HfZrVTiO8 (space group Cmm2, No. 35)
functional: rSCAN
highest spin magnetic moment among all atomic sites: 1.000 μ_B

BVS4 (100) surface (space group I-4, No. 82), 5.1 Å slab
functional: PBEsol
mean nearest-neighbor separation: 1.980 Å
distance between the top and bottom atomic planes of the slab: 2.365 Å
closest atom–atom distance: 1.948 Å

gold(III) oxide (010) surface (space group Fdd2, No. 43), 9.6 Å slab
functional: SevenNet-0+D3(BJ) (machine-learned potential)
surface energy σ: 1.01 J m-2

TlGaSe2 (space group I4/mcm)
functional: r2SCAN
V/N: 26.7 Å³/atom
experiment: volume = 26.01 Å³/atom (diffraction)

orthorhombic tridymite (silica) (space group C2221, No. 20)
functional: LDA
computed band-gap energy: 6.15 eV
experiment: SiO2 (phase not stated): band gap = 8.8 eV (approximate value)

tetragonal platinum(II) sulfide (101) surface, 9.0 Å slab
functional: PBEsol
surface energy σ: 0.95 J m-2

Pd3IrPt2Ge3 (space group Pm)
functional: PBEsol
V/N: 15.0 Å³/atom

TaAsO5 (space group P4/nmm, No. 129)
functional: PBE
single-crystal elastic constant C33: 152.5 GPa
single-crystal elastic constant C44: 50.58 GPa

rubidium (space group P1, No. 1)
functional: PBE+D4
DOS within ~0.4 eV of E_F: 0.894 states/eV per atom

In2GaAlO6 (space group R3, No. 146)
functional: PBEsol+D3(BJ)
remark: doubtful: it includes the strain energy of another functional's geometry
formation energy from the elements: -2.10 eV per atom

RbKBrI (space group P4/mmm), Ba substituting for Rb, 12.5% Ba
functional: PBE
computed largest energy gap near the Fermi level: 3.840 eV
computed electronic gap between occupied and empty levels: 0.000 eV

SnGe4SiN8 (space group C2/m, No. 12), point defect Ga_Ge (4-fold site), 1 out of 8
functional: PBEsol
unit-cell edge length a: 10.17 Å
b: 5.851 Å
lattice parameter c: 5.904 Å
doped-site bond distance d_avg, averaged over the 4 nearest neighbours: 1.959 Å
ΔV/V (per-atom volumes): 0.622 %

Sr2HfNbO6 (space group P4/mmm, No. 123)
functional: revPBE
DOS within ~0.4 eV of E_F: 0.249 states/eV per atom

YSc2InN4 (space group Pmm2), neutral Ne interstitial, under +2% of biaxial strain in the (001) plane (on the ordered crystal's own axes), 32-atom cell, from the pure elements
functional: PET-OMat-S (machine-learned potential)
defect formation energy: 5.14 eV

AgP2 (space group P21/c)
functional: SevenNet-l3i5 (machine-learned potential)
formation energy from the elements: -0.04 eV per atom
experiment: formation enthalpy = -44.3 kJ/mol

B2 CoFe (110) surface (space group Pm-3m, No. 221), 10.0 Å slab
functional: r2SCAN
DOS within ~0.2 eV of E_F: 0.415 states/eV per atom
spin polarization ratio near the Fermi energy: -33.33 %
highest spin magnetic moment among all atomic sites: 3.132 μ_B